Computed values

When La$_{6}$As$_{3}$PSe$_{2}$ [C2/m] is calculated with r²SCAN+SOC, the atomic volume is 29.0 Å³/atom.
We ran hybrid DFT (HSE06) on SnNb$_{7}$ [I4/mmm] and found that its atomic volume is 18.3 Å³/atom.
When Ag2ZnGeSe3Te [Amm2] is calculated with DFT (PBEsol), the atomic volume is 25.5 Å³/atom.
When Bi$_{2}$Zn [P$\bar{3}$m1] is calculated with hybrid DFT (HSE06), the atomic volume is 27.6 Å³/atom.
We ran DFT (r2SCAN) on Al$_{3}$Te$_{2}$Se$_{2}$ [C2/m] (under biaxial strain of -0.75% in the (100) plane) and found that its atomic volume is 23.4 Å³/atom.
When B$_{4}$NP$_{2}$As [Pmm2] (under 3 GPa) is calculated with vdW-DF3-opt2, the atomic volume is 13.4 Å³/atom.
We ran DFT (PBEsol) on C$_{8}$H$_{28}$F$_{10}$N$_{4}$O$_{2}$Ti$_{2}$ [P2$_{1}$/c] (under 2.5 GPa) (remark: not the ground state; doubtful) and found that its atomic volume is 7.5 Å³/atom. In experiments on C8H28F10N4O2Ti2 (P21/c) at ambient pressure, the volume is 8.26 Å³/atom (293 K, diffraction).
We ran hybrid DFT (HSE06) on Hg$_{2}$CdMgSe$_{4}$ [I$\bar{4}$2m] and found that its atomic volume is 28.6 Å³/atom.
We ran r²SCAN-L on Cr$_{5}$B$_{3}$ [I4/mcm] (under 6 GPa) and found that its atomic volume is 8.9 Å³/atom. As measured, Cr5B3 (I4/mcm) at ambient pressure has a volume of 9.91 Å³/atom (diffraction).
When AlNi$_{4}$Sc$_{2}$Si$_{3}$ [P$\bar{4}$m2] is calculated with DFT (PBEsol), the atomic volume is 13.8 Å³/atom.
We ran MACE-MPA-0 (machine-learned potential) on AlNi$_{4}$Hf$_{2}$Mg [P$\bar{3}$m1] (under biaxial strain of +1% in the (10$\bar{1}$0) plane) and found that its atomic volume is 15.1 Å³/atom.
We ran DFT (LDA) on Ga$_{2}$Se$_{2}$Te [I4$_{1}$md] (under biaxial strain of -0.75% in the (001) plane) and found that its atomic volume is 27.2 Å³/atom. In experiments on unstrained Ga2Se2Te (I41md), the volume is 28.26 Å³/atom (diffraction).